First-principles data

BiSbSTe2 (Pm) (+2.25% biaxial strain in the (001) plane) was studied in CHGNet 0.3.0 (machine-learned potential) (remark: doubtful: it relaxed to a cell whose proportions differ from the given one's by over 8%), where its cell volume per atom equals 36.4 Å³ per atom.

MnGa2PbO6 (R-3) (at 3 GPa) was studied in DFT (PBEsol), where its cell volume per atom equals 11.5 Å³ per atom.

TiTaSi2 (Pmm2) (at 2.5 GPa) was studied in r2SCAN meta-GGA, where its cell volume per atom equals 14.9 Å³ per atom.

orthorhombic MnCoNi2 (Pmmm, no. 47) (-1.2% axial strain in the [100] direction) was studied in MEAM (force field), where its cell volume per atom equals 11.3 Å³ per atom.

tetragonal Rb2InScSe4 (I-42m, no. 121) was studied in AM05, where its cell volume per atom equals 30.7 Å³ per atom.

orthorhombic Ni4AlGe (Pmc21, no. 26) was studied in DFT (PBE), where its cell volume per atom equals 11.7 Å³ per atom.

Y3ReB7 (Cmcm) (-0.8% biaxial strain in the (001) plane) was studied in PET-OMat-S (machine-learned potential), where its cell volume per atom equals 11.7 Å³ per atom. When unstrained Y3ReB7 (Cmcm) is measured, the volume is 11.86 Å³/atom (diffraction).

tetragonal In2NiF4 (I4/mmm, no. 139) was studied in r²SCAN+rVV10 (remark: not the ground state), where its cell volume per atom equals 16.0 Å³ per atom.

Within MACE-MPA-0 (machine-learned potential), rhombohedral ordered Mg1.5Zn0.5GeO4 (R-3m, no. 166) is found to have a cell volume per atom of 10.6 Å³ per atom.

Within SevenNet-l3i5 (machine-learned potential), tetragonal Pb2ZrNbO6 (P4mm, no. 99) ((001) biaxial strain, ε = +2.4%) is found to have a cell volume per atom of 15.0 Å³ per atom.

tetragonal LuCu2Si2 (I4/mmm, no. 139) was studied in DFT (PBEsol), where its cell volume per atom equals 14.8 Å³ per atom.

monoclinic HfGeSi4N8 (Pm, no. 6) was studied in GFN1-xTB (tight binding), where its cell volume per atom equals 12.2 Å³ per atom.